[r2SCAN+D3(BJ)] Sr4BaN2Se2 (C2/m, monoclinic): lowest optical phonon at the zone centre (negative if imaginary) = 39.27 cm⁻¹, mean electronic relative permittivity = 5.596, long-wavelength refractive index (mean over directions) = 2.365
[WC] VFeSb (vanadium iron antimonide) (P6_3/mmc, hexagonal), uniaxially strained by +3% along [1-100], zero transverse strain: density of states within about 0.2 eV of the Fermi level = 1.441 states/eV per atom
[MS1] Ir2CaSiGe (I4mm, tetragonal), ε_biax = +2% in the (100) plane, all other strains zero: density of states within about 0.2 eV of the Fermi level = 0.261 states/eV per atom, energy relative to the unstrained cell = 12.68 meV/atom, mean in-plane stress, positive in tension = 5.750 GPa
[MACE-MPA-0 (machine-learned potential)] ZrVW2N2 (zirconium vanadium tungsten nitride) (Amm2, orthorhombic): volume = 13 Å³ per atom
[r2SCAN+D3(BJ)-ATM] La2Pd2PBiO2 (P4mm): volume = 20 Å³ per atom
[hybrid DFT (HSE06)] RbPBr6 (C2/m, monoclinic), ε_biax = +3% in the (001) plane, all other strains zero: mean distance to the nearest neighbour = 2.516 Å, shortest distance from Br to its first shell of neighbours = 2.332 Å, longest distance from Br to its first shell of neighbours = 2.359 Å
[PET-MAD-S 1.6 (machine-learned potential)] Ba2AuP (barium gold phosphide) (Fm-3m, cubic): bulk modulus = 42 GPa
[DFT-PBEsol] Ca6S5Se (C2/m, monoclinic): calculated band gap = 2.1 eV
[DFT-PBEsol] GaAlCdSe3Te (P1, triclinic), ε_biax = +3% in the (100) plane, all other strains zero: calculated band gap = 1.5 eV
[DFT-PBEsol] Mo-Cu-Pt compound Mo4Cu3Pt (Cmm2, orthorhombic): calculated band gap = 0.0 eV
[DFT-PBEsol] Co-Cu-Sn compound CoCu2Sn2 (P3m1, trigonal), 16 GPa: lowest optical phonon at the zone centre (negative if imaginary) = 117.6 cm⁻¹
[DFT (LDA)] CaO (calcium oxide), -0.8% [110] uniaxial strain: volume = 13 Å³ per atom [measured: unstrained CaO (Fm-3m): volume 13.95 Å³/atom (298 K, diffraction)]